{"compound": "orthorhombic AlGaHgSc", "space_group": "#47", "method": "AM05", "volume [Å³ per atom]": 18.0}
{"compound": "In3GaAlP5", "space_group": "R3m", "method": "DFT-r2SCAN", "volume [Å³ per atom]": 23.6}
{"compound": "tetragonal In6P2As3Sb", "space_group": "#115", "method": "HISS", "volume [Å³ per atom]": 27.9}
{"compound": "rhombohedral Ti2CO", "space_group": "#160", "method": "MACE-MPA-0 (machine-learned potential)", "volume [Å³ per atom]": 10.3}
{"compound": "15R-SiC", "system": "under 20 GPa", "method": "DFT-r2SCAN", "volume [Å³ per atom]": 9.6, "lab value": "SiC (P3m1) at ambient pressure: volume 10.35 Å³/atom (diffraction)"}
{"compound": "trigonal Ti2YN3", "space_group": "#164", "method": "MACE-MPA-0 (machine-learned potential)", "volume [Å³ per atom]": 11.0}
{"compound": "cubic Cu3SbSe4", "space_group": "#215", "method": "DFT (LDA)", "volume [Å³ per atom]": 21.4, "lab value": "Cu3SbSe4 (I-42m): volume 22.59 Å³/atom (diffraction)"}
{"compound": "monoclinic HgCdBeSe3", "space_group": "#8", "method": "rSCAN", "volume [Å³ per atom]": 24.6}
{"compound": "β-GaN", "system": "under 3 GPa", "method": "DFT-PBEsol", "volume [Å³ per atom]": 11.2, "lab value": "GaN (P63mc) at ambient pressure: volume 11.52 Å³/atom (diffraction)"}
{"compound": "tetragonal ZnRb2Cl4", "space_group": "#139", "method": "PBEsol+D3(BJ)", "volume [Å³ per atom]": 26.3, "lab value": "ZnRb2Cl4 (Pnma): volume 29.95 Å³/atom (diffraction)"}
{"compound": "hexagonal MgV4C2Sb", "space_group": "#187", "method": "DFT-r2SCAN", "volume [Å³ per atom]": 13.6}
{"compound": "rhombohedral Mo6Ti", "space_group": "#166", "method": "DFT-PBEsol", "volume [Å³ per atom]": 15.3}